DFT results

With r2SCAN+D3(BJ), we obtain for InSbS3 (C2/m) ((100) plane strained biaxially by +1%) a volume of 24.6 Å³/atom.

Calculations on Ru2BaKO6 (Pmmm) with DFT (r2SCAN) (remark: doubtful) yield a formation energy of -1.69 eV/atom.

Calculations on LiScSe2 (R3m) with optB88-vdW yield a volume of 22.8 Å³/atom.

Calculations on CaHfGa (P4/nmm) with DFT (PBEsol) yield a volume of 24.3 Å³/atom.

Calculations on Zn4NiY (P-6m2) with hybrid DFT (HSE06) yield a calculated band gap of 0.00 eV.

With BEEF-vdW, we obtain for tellurium dioxide (C2) (at a pressure of 6 GPa) a calculated smallest direct gap of 2.971 eV. Measurements on TeO2 (alpha-TeO2 (paratellurite), P41212) at ambient pressure find a smallest direct gap of 3.79 eV (powder, diffuse reflectance spectroscopy).

Calculations on Rb2Ba2BiSb (P-4m2) with PET-MAD-S 1.6 (machine-learned potential) (remark: without LO-TO splitting) yield a highest zone-center phonon frequency of 118 cm-1.

With PET-OMat-S (machine-learned potential), we obtain for CaCrMnP2 (I-4m2) (+3% biaxial strain in the (100) plane) a volume of 16.5 Å³/atom.